Simulation summary

Rh (rhodium), (111) film, approx. thickness 9 Å, Pt instead of the outermost Rh by PBE → work function φ 5.53 eV
B31 nickel monosilicide by PBE → mass density 5.896 g/cc, mean nearest-neighbour distance 2.286 Å, minimum interatomic distance 2.286 Å [observed: density = 5.86 g/cm³ (B31 (MnP type))]
Ge2SiC in P3m1 by GFN1-xTB (tight binding) → density of states N(E) averaged over approximately EF ± 0.4 eV 0.163 states/eV per atom
cubic cesium tin chloride by PBEsol → theoretical band gap Eg 0.58 eV [observed: optical gap = 2.83 eV (at room temperature, by diffuse reflectance, on a powder)]
BiSb3Se2Te4 in Pm, sheet, 2 monolayers by PBE+D3(BJ) → mean nearest-neighbour distance 2.984 Å, out-of-plane distance between the outermost atoms 17.02 Å, average layer-to-layer distance 9.888 Å
ordered Ge0.8Si0.2 in Cm, Al dopant on a Ge site (site 1 of 8), substitution level 1/24 by PBEsol (remark: doubtful: it includes the strain energy of another functional's geometry) → substitution energy 0.39 eV
HfTa2C3 in I4/mmm, neutral Ta-on-Hf antisite defect, 30-atom supercell by r2SCAN → density of states N(E) averaged over approximately EF ± 0.4 eV 0.283 states/eV per atom
CaO (calcium oxide), (001) film, approx. thickness 14 Å, Mg instead of the outermost Ca by RPBE → electron affinity 2.38 eV
ordered In0.5Ga0.5N in R3m, O dopant on a N site (next to 4 Ga), 6.25% O-doped by PBE → theoretical E_LUMO − E_HOMO 0.000 eV
RuIr in P-6m2, (11-20) surface, slab thickness = 5.4 Å by PBEsol → surface energy σ 3.72 J/m2
In3GaAlAs5 in R3m by PBEsol → volume per atom 26.0 Å3/atom
EuRu4P12 in Im-3 by r2SCAN (remark: doubtful) → density of states N(E) averaged over approximately EF ± 0.4 eV 0.294 states/eV per atom, near-EF spin polarization 29.64 %
CoSe (cobalt(II) selenide) in P6_3/mmc, (10-10) surface, slab thickness = 6.2 Å by SevenNet-0 (machine-learned potential) → surface energy σ 0.33 J/m2
Ru2Al3, (001) film, approx. thickness 7 Å, Cu instead of the outermost Al by r2SCAN → work function φ 4.72 eV
CdZnSeTe in R3m, (11-20) surface, slab thickness = 6.3 Å by LDA → theoretical band gap Eg 1.52 eV
ordered Mg0.6Zn0.4O in C2/m by PBE → theoretical minimum direct energy gap 2.735 eV
MgZnSn2O6 in R3 by MACE-MPA-0 (machine-learned potential) → Hill shear modulus 57.74 GPa, Hill Young's modulus EH 153.2 GPa, largest normal-mode wavenumber at the simulation cell's Brillouin-zone center 595.9 cm-1, enthalpy of mixing ΔH_mix from the R-3 end members ZnSnO3 and MgSnO3 -1.925 meV/atom
Nb2WCN2 in P3m1, P substituting for C, 1 in 4 by LDA (remark: doubtful: it includes the strain energy of another functional's geometry) → substitution energy 1.12 eV
ZrGeSi4N8 in Pm by vdW-DF-C09 (remark: doubtful: it includes the strain energy of another functional's geometry) → enthalpy of mixing ΔH_mix from the Pm end members GeSi2N4 and ZrSi2N4 21.52 meV/atom
3R-tungsten disulfide, sheet, 1 monolayer by PBE+D3(BJ) → theoretical band gap Eg 1.93 eV [observed: WS2 (3-layer polytype, R3m): optical gap = 1.7 eV (nanostructure, 2 layers, photoluminescence)]
Si3C in P3m1 by PBEsol → density of states N(E) averaged over approximately EF ± 0.4 eV 0.229 states/eV per atom
ordered W0.5Mo0.5S2 in Pmma, sheet, 2 monolayers by LDA → E_vac − E_VBM 5.59 eV
Fe3Sn in Fm-3m by r2SCAN (remark: doubtful: it includes the strain energy of another functional's geometry) → formation energy per atom 0.16 eV per atom
osbornite (titanium nitride), (001) surface, slab thickness = 8.4 Å by PBEsol → density of states N(E) averaged over approximately EF ± 0.2 eV 0.518 states/eV per atom
YScO3 (yttrium scandate) in R-3 by PBEsol → formation energy per atom -3.63 eV per atom
Ga13C2 in R-3m, (0001) surface, slab thickness = 11.9 Å by PBE+D3(BJ) (remark: doubtful: it includes the strain energy of another functional's geometry) → surface energy σ 1.26 J/m2
InGaAl2O6 in R3, neutral In-on-Ga antisite defect, supercell size: 40 atoms, reference: pure elements by PBEsol → E_f 1.07 eV
TaNbO5 in Pm, Br dopant on an O site (next to 2 Ta), substitution level 1/20 by LDA → a 3.811 Å, cell length b 3.871 Å, lattice parameter c 6.925 Å, average bond length at the dopant site (2 nearest neighbors) 2.572 Å, lattice volume change on a per-atom basis 0.295 %
NbWSe4 in Cm by LDA (remark: doubtful: it includes the strain energy of another functional's geometry) → formation energy per atom -0.75 eV per atom
CdAg in P-6m2, (11-20) surface, 10.5 Å film by PBEsol → mean nearest-neighbour distance 2.842 Å, film thickness t from the outermost nuclear positions 9.086 Å, minimum interatomic distance 2.810 Å
CoPtNi2Si4 in Pm by PET-OMat-S (machine-learned potential) → K0 174 GPa
RuAl, (110) film, about 8 Å thick by PBE → theoretical band gap Eg 0.00 eV